Computed values

[r2SCAN] Ruddlesden-Popper Sr2HfO4 [I4/mmm]: electron effective mass m* = 0.54 m_e
[r2SCAN+rVV10] C₁₀H₆Br₄Cl₂CuN₂ [C2/c]: average Bader volume of Cu = 12.3 Å3, average Bader volume of C = 10.1 Å3, average Bader volume of N = 12.3 Å3, average Bader volume of H = 5.7 Å3, average Bader volume of Br = 34.7 Å3, average Bader volume of Cl = 31.1 Å3
[r2SCAN] Mg₃AuGa₃Ge₂ [P-62m]: bare intraband plasma frequency ħω_p = 4.71 eV, lowest bare plasma energy over all polarisations = 4.57 eV, energy of the lowest-lying plasmon = 14.71 eV, percentage of solar radiation absorbed by an opaque slab = 38 %, VLT (10 nm film) = 10 %, hyperbolic window width = 0.00 eV
[r2SCAN+rVV10] BiS₂ (bismuth disulfide) [C2/m]: bulk elastic modulus = 38 GPa; vs experiment: bulk modulus = 35.5 GPa (monoclinic high-pressure phase, powder XRD in diamond anvil cell)
[r2SCAN] Sc4NiGe8 [Pmm2]: 400–700 nm absorption cross section per volume of a sphere in water in the small-particle limit = 13 μm²/μm³, 700–1350 nm absorption cross section per volume of a sphere in water in the small-particle limit = 5.4 μm²/μm³
[r2SCAN+U] SrFe(SeO4)2 [P-1]: effective density of states at the valence band edge at 300 K = 1.2e+21 per cm³, E(VB) − E(VB−1) in the spin channel of the valence-band maximum = 2.21 eV, magnitude of the VBM offset between spin channels = 1.32 eV
[r2SCAN] Cs₃SiF₇ [P4/mbm]: main component Vzz of the EFG tensor at Si = -0.24 ×10²¹ V/m², Si quadrupolar asymmetry parameter ηQ = 0.50
[r2SCAN+rVV10] FrGdZnPo₃ [Cmcm]: atomic volume = 39.0 Å3/atom